{"compound": "PbSrRu2O6", "space_group": "Fm-3m", "system": "pressure: 6 GPa", "method": "SCAN", "remark": "doubtful", "DOS near E_F (about ±0.2 eV) [states/eV per atom]": 0.205, "maximum site-projected spin moment [μB]": 1.344}
{"compound": "PtCo2NiB4", "space_group": "Pm", "system": "-1.5% biaxial strain in the (100) plane, other dimensions held", "method": "PBEsol", "DOS near E_F (about ±0.2 eV) [states/eV per atom]": 0.508, "strain energy [meV/atom]": 7.991, "mean biaxial stress (tension positive) [GPa]": -10.41}
{"compound": "TiWN2", "space_group": "P-6m2", "system": "pressure: 4 GPa", "method": "LDA+SOC", "DOS near E_F (about ±0.2 eV) [states/eV per atom]": 0.458, "average Fermi velocity [10⁵ m/s]": 2.269}
{"compound": "ZrTi2Si2Ge", "space_group": "Cmmm", "system": "uniaxially strained by -0.75% along [100]", "method": "rSCAN", "DOS near E_F (about ±0.2 eV) [states/eV per atom]": 0.504, "strain energy [meV/atom]": 0.462, "tension-positive uniaxial stress [GPa]": -1.298}
{"compound": "NiAs-type CrSe", "space_group": "P63/mmc", "method": "WC", "remark": "not the ground state", "DOS near E_F (about ±0.2 eV) [states/eV per atom]": 0.594, "near-E_F spin polarization [%]": 36.55, "maximum site-projected spin moment [μB]": 3.453, "expt.": "ordered moment = 2.9 μB (powder, for Cr, in the basal plane, neutron diffraction)"}
{"compound": "Cu2CdSiO4", "space_group": "P-3m1", "system": "in the unit cell of Cu2ZnSiO4", "method": "PBE", "DOS near E_F (about ±0.2 eV) [states/eV per atom]": 0.316, "near-E_F spin polarization [%]": -27.41, "maximum site-projected spin moment [μB]": 0.106}
{"compound": "PbGe", "space_group": "F-43m", "method": "PBEsol", "DOS near E_F (about ±0.2 eV) [states/eV per atom]": 0.177, "average Fermi velocity [10⁵ m/s]": 8.219}
{"compound": "NbWC", "space_group": "P3m1", "system": "uniaxially strained by +1% along [11-20]", "method": "r²SCAN", "DOS near E_F (about ±0.2 eV) [states/eV per atom]": 0.343, "average Fermi velocity [10⁵ m/s]": 6.613}
{"compound": "In2GaAlSb4", "space_group": "P3m1", "method": "LAK", "remark": "doubtful: the cell isn't fully relaxed", "DOS near E_F (about ±0.2 eV) [states/eV per atom]": 0.009}
{"compound": "FeCoB2", "space_group": "P21/m", "system": "uniaxially strained by +3% along [100], zero transverse strain", "method": "LDA", "DOS near E_F (about ±0.2 eV) [states/eV per atom]": 0.641, "near-E_F spin polarization [%]": -66.64, "maximum site-projected spin moment [μB]": 1.284}
{"compound": "BaPbRu2O6", "space_group": "Imm2", "method": "revPBE", "DOS near E_F (about ±0.2 eV) [states/eV per atom]": 0.394, "near-E_F spin polarization [%]": -41.07, "maximum site-projected spin moment [μB]": 1.038}
{"compound": "Nb2SeTe3", "system": "nanosheet, +1.6% uniaxial strain along the shortest lattice vector", "method": "PW91", "DOS near E_F (about ±0.2 eV) [states/eV per atom]": 0.840}
{"compound": "PbSnP2", "space_group": "P-6m2", "method": "rSCAN", "remark": "doubtful", "DOS near E_F (about ±0.2 eV) [states/eV per atom]": 0.184}
{"compound": "Cd2Mn2PAs", "space_group": "P4mm", "method": "PBEsol", "DOS near E_F (about ±0.2 eV) [states/eV per atom]": 0.753, "maximum site-projected spin moment [μB]": 2.833}
{"compound": "Ni2GeSi", "space_group": "Pmc21", "system": "+3% (010) biaxial strain", "method": "PBEsol", "DOS near E_F (about ±0.2 eV) [states/eV per atom]": 0.257, "strain energy [meV/atom]": 16.71, "mean biaxial stress (tension positive) [GPa]": 6.756}
{"compound": "TiC", "space_group": "Fm-3m", "system": "in the unit cell of HfC", "method": "rVV10", "DOS near E_F (about ±0.2 eV) [states/eV per atom]": 0.183, "average Fermi velocity [10⁵ m/s]": 5.133, "Hill-averaged shear modulus G_H [GPa]": 84.94, "Hill-averaged Young's modulus [GPa]": 192.1, "C11 [GPa]": 149.0, "C12 [GPa]": 55.69, "expt.": "unstrained TiC (cubic, Fm-3m): shear modulus = 182 GPa (293 K, polycrystal average from single-crystal data); unstrained TiC (rocksalt, Fm-3m): Young's modulus = 430 GPa"}
{"compound": "MnCoPd3Ni3", "space_group": "P-4m2", "system": "-0.5% biaxial strain in the (001) plane", "method": "PBEsol", "DOS near E_F (about ±0.2 eV) [states/eV per atom]": 1.083, "near-E_F spin polarization [%]": -66.96, "maximum site-projected spin moment [μB]": 3.473, "strain energy [meV/atom]": 0.510, "mean biaxial stress (tension positive) [GPa]": -1.359}
{"compound": "Nb2C", "space_group": "P-3m1", "method": "WC", "DOS near E_F (about ±0.2 eV) [states/eV per atom]": 0.478}
{"compound": "Nb3ZrCN3", "space_group": "Pm", "system": "(001) in-plane biaxial strain of +2.4%, no out-of-plane cell relaxation", "method": "PBEsol", "DOS near E_F (about ±0.2 eV) [states/eV per atom]": 0.429, "strain energy [meV/atom]": 27.14, "mean biaxial stress (tension positive) [GPa]": 16.05}
{"compound": "MoFeB2", "space_group": "Pmc21", "method": "PBE", "DOS near E_F (about ±0.2 eV) [states/eV per atom]": 0.602, "near-E_F spin polarization [%]": -38.56, "maximum site-projected spin moment [μB]": 1.459}
{"compound": "Ag3In3SnSb", "space_group": "Pm", "system": "-2.4% (010) biaxial strain", "method": "LDA", "DOS near E_F (about ±0.2 eV) [states/eV per atom]": 0.339, "strain energy [meV/atom]": 4.732, "mean biaxial stress (tension positive) [GPa]": -1.599}
{"compound": "HfN", "space_group": "P63/mmc", "method": "PBE", "DOS near E_F (about ±0.2 eV) [states/eV per atom]": 0.256, "Hill-averaged shear modulus G_H [GPa]": 173.6, "Hill-averaged Young's modulus [GPa]": 427.0, "C11 [GPa]": 535.4, "C12 [GPa]": 141.3, "C13 [GPa]": 113.1, "expt.": "HfN (Fm-3m): shear modulus = 141 GPa (isotropic average); HfN (rock salt, Fm-3m): Young's modulus = 411 GPa"}
{"compound": "CuCo2Ni", "space_group": "Pmm2", "method": "vdW-DF-C09", "DOS near E_F (about ±0.2 eV) [states/eV per atom]": 1.087, "average Fermi velocity [10⁵ m/s]": 2.477, "near-E_F spin polarization [%]": -69.49, "maximum site-projected spin moment [μB]": 1.583}
{"compound": "CoFePt2Ni4", "space_group": "Pmmm", "system": "-1.6% biaxial strain in the (001) plane", "method": "PBE", "DOS near E_F (about ±0.2 eV) [states/eV per atom]": 1.192, "near-E_F spin polarization [%]": -64.32, "maximum site-projected spin moment [μB]": 2.901}
{"compound": "rock-salt ZrN", "space_group": "Fm-3m", "method": "LDA", "DOS near E_F (about ±0.2 eV) [states/eV per atom]": 0.318, "average Fermi velocity [10⁵ m/s]": 10.56, "Hill-averaged shear modulus G_H [GPa]": 163.5, "Hill-averaged Young's modulus [GPa]": 411.6, "C11 [GPa]": 616.1, "C12 [GPa]": 117.9, "expt.": "shear modulus = 160 GPa, Young's modulus = 510 GPa (fcc), C11 = 471 GPa (295 K, neutron scattering), C12 = 88 GPa (rock salt)"}
{"compound": "TaWCo6", "space_group": "P-6m2", "system": "uniaxially strained by -2% along [0001]", "method": "MS2", "DOS near E_F (about ±0.2 eV) [states/eV per atom]": 0.818}
{"compound": "B4N3Sb", "space_group": "Imm2", "method": "LDA", "DOS near E_F (about ±0.2 eV) [states/eV per atom]": 0.262}
{"compound": "TiNiSi2", "space_group": "P4/mmm", "method": "PBE", "DOS near E_F (about ±0.2 eV) [states/eV per atom]": 0.484, "average Fermi velocity [10⁵ m/s]": 4.236}
{"compound": "TaMoCo6", "space_group": "P4/mmm", "method": "PBE", "DOS near E_F (about ±0.2 eV) [states/eV per atom]": 0.913, "near-E_F spin polarization [%]": 8.64, "maximum site-projected spin moment [μB]": 0.270}
{"compound": "full-Heusler TiCo2Sn", "method": "PBEsol", "remark": "doubtful", "DOS near E_F (about ±0.2 eV) [states/eV per atom]": 0.412, "near-E_F spin polarization [%]": 36.35}
{"compound": "HfPtSe4", "space_group": "P-3m1", "system": "-2.25% (0001) biaxial strain", "method": "LDA", "DOS near E_F (about ±0.2 eV) [states/eV per atom]": 0.125}
{"compound": "Ti2HfCN2", "space_group": "P3m1", "system": "-1% (0001) biaxial strain", "method": "PBE", "DOS near E_F (about ±0.2 eV) [states/eV per atom]": 0.368, "strain energy [meV/atom]": 3.900, "mean biaxial stress (tension positive) [GPa]": -5.494}